Crystal & Space group & Case & Theory & Remark & Result & measured \\
\hline
TaRu3AlZn & I4/mmm & - & r2SCAN & - & theoretical density 11.25 g/cm^3; average nearest-neighbor distance 2.624 Å; lattice parameter along the a axis 4.369 Å; c-axis lattice parameter 17.84 Å; average distance from Al to its 14 nearest neighbors 2.807 Å; average distance from Zn to its 14 nearest neighbors 2.803 Å & - \\
wakefieldite (YVO4) & - & under uniaxial strain of +1.5% in the [001] direction & r2SCAN & - & lowest zone-center optical phonon frequency (negative if imaginary) 96.12 cm⁻¹; mean κ_lat (T = 300 K) 7.494 W m-1 K-1; lattice thermal conductivity perpendicular to the c axis at room temperature 6.701 W m-1 K-1; lattice thermal conductivity parallel to c (300 K) 9.078 W m-1 K-1; average lattice thermal conductivity of the isotopically pure crystal at room temperature 7.503 W m-1 K-1 & YVO4 (I41/amd): thermal conductivity = 9.5 W/(m K) (single crystal, along c, undoped, approximate literature average); unstrained YVO4 (I41/amd): thermal conductivity = 8.9 W/(m K) (in the basal plane, 295 K, quasi-one-dimensional flash method) \\
Ta3ZrW2C3 & P3m1 & - & PET-OMat-S (machine-learned potential) & - & formation enthalpy -0.43 eV atom⁻¹ & - \\
TaVSi2P2 & P4mm & - & MN12-SX & - & theoretical bandgap energy 0.00 eV & - \\
SnBrI3 & P21 & - & r2SCAN+D3(BJ) & doubtful & directionally averaged hole effective mass (harmonic mean) 1.525 mₑ & - \\
BeCd3Te4 & Amm2 & - & r2SCAN & - & formation enthalpy -0.48 eV atom⁻¹ & - \\
Fe2Pt3Ni & C2/m & - & r2SCAN & - & mean atomic volume 13.7 Å³/atom & - \\
FrLiHgSe2 & I-4m2 & - & mBEEF & - & mean atomic volume 30.1 Å³/atom & - \\
SrCa3Pt4Ga2 & C2 & - & BEEF-vdW & - & formation enthalpy -0.90 eV atom⁻¹ & - \\
AlCo3Ge2 & P6/mmm & - & r2SCAN & - & theoretical density 7.162 g/cm^3; average nearest-neighbor distance 2.394 Å; lattice parameter along the a axis 4.965 Å; c-axis lattice parameter 3.791 Å; mean distance d_avg of the 6 nearest atoms from the Al site 2.482 Å & - \\
CdH4O2Br2 & C2/m & - & PBEsol & - & theoretical bandgap energy 3.06 eV & - \\
BaIr2As2 & I4/mmm & - & r2SCAN & - & phonon-limited basal-plane resistivity at room temperature 53.22 μΩ-cm; 300 K lattice-scattering resistivity along c 46.40 μΩ-cm; total EPC strength λ 0.703; electronic mean free path at room temperature 3.320 nm & - \\
PbGe8Si3 & P3m1 & +1.5% [1-100]/[11-20] shear strain & r2SCAN & - & theoretical bandgap energy 0.00 eV & - \\
Cd3ZnSe4 & R3m & - & PBE0+SOC & - & theoretical direct gap E_g,dir 2.044 eV & - \\
Pb3MgSeTe3 & Amm2 & - & HSE06 & - & formation enthalpy -0.61 eV atom⁻¹ & - \\
Ti2RhAl8 & P4/mmm & - & r2SCAN & - & intrinsic resistivity at 300 K 20.6 μΩ-cm & - \\
K2AsOF5 & I4mm & - & r2SCAN+D4 & doubtful & directionally averaged hole effective mass (harmonic mean) 3.638 mₑ & - \\
beta-Si3N4 & - & -2.25% strain along the [11-20] axis, no transverse cell relaxation & PBEsol & - & lowest zone-center optical phonon frequency (negative if imaginary) 162.4 cm⁻¹; mean high-frequency relative permittivity 4.293; polarization-averaged long-wavelength refractive index 2.072 & unstrained Si3N4 (P63/m): electronic permittivity = 4; unstrained Si3N4 (β, P63/m): refractive index = 2.02 (single crystal, at 589 nm, in the basal plane, immersion) \\
YAgS2 & P-421m & - & PET-MAD-S 1.6 (machine-learned potential) & - & compression modulus 70 GPa & - \\
Ti3MoWAl & I4/mmm & - & PBEsol & - & density of states within about 0.4 eV of the Fermi energy 1.003 states/eV per atom & - \\
InGaS2 & R3m & - & HSE06+D3(BJ) & - & theoretical direct gap E_g,dir 1.979 eV; directionally averaged hole effective mass (harmonic mean) 0.431 mₑ; G_Hill 22.67 GPa; Hill-averaged Young's modulus 56.73 GPa; second-order elastic constant C11 103.5 GPa; second-order elastic constant C12 30.96 GPa & - \\
Ag2Au2Al & C2/m & - & LDA & - & density of states within about 0.4 eV of the Fermi energy 0.249 states/eV per atom & - \\
RhGeO4 & Cmmm & under uniaxial strain of +1% in the [010] direction & r2SCAN & - & lattice parameter along the a axis 6.318 Å; lattice constant b 6.388 Å; c-axis lattice parameter 2.973 Å; theoretical density 6.630 g/cm^3; average nearest-neighbor distance 1.905 Å; smallest first-neighbour distance of rhodium 1.958 Å & - \\
Ag2MnInO4 & C2/m & - & PBEsol & - & density of states within about 0.4 eV of the Fermi energy 0.156 states/eV per atom; highest phonon frequency at q = 0 for the cell used in the calculation 617.9 cm⁻¹; maximum site-projected spin moment 3.222 Bohr magnetons & - \\
LaScN2 & P3m1 & - & r2SCAN+SOC & - & mean atomic volume 14.8 Å³/atom & - \\
CsYS2 & R-3m & - & OFR2 & - & theoretical direct gap E_g,dir 2.736 eV & - \\
ScO2 & C2/m & - & HSE06+BSE & - & binding energy of the lowest Q = 0 exciton 1.062 eV; optical gap (lowest bright exciton) 4.396 eV; index of refraction at 589 nm (excitons included) 2.230 & - \\
RhVO4 & I41md & keeping the RhTaO4 lattice & r2SCAN & - & theoretical direct gap E_g,dir 0.453 eV & - \\
Cd3In3P3Se2S & Cm & under 1.5 GPa pressure & SevenNet-l3i5 (machine-learned potential) & - & lowest zone-center optical phonon frequency (negative if imaginary) 45.04 cm⁻¹ & - \\
BiTeF & P63mc & - & PET-MAD-S 1.6 (machine-learned potential) & - & compression modulus 26 GPa & - \\
SnGe4 & R3m & under 6 GPa pressure & r2SCAN & - & lattice parameter along the a axis 4.035 Å; c-axis lattice parameter 49.56 Å; theoretical density 5.833 g/cm^3; average nearest-neighbor distance 2.442 Å; smallest first-neighbour distance of germanium 2.392 Å; maximum distance from Ge to its first-shell neighbors 2.581 Å & - \\
PdSbSe & Pmn21 & - & r2SCAN & - & formation enthalpy -0.43 eV atom⁻¹ & - \\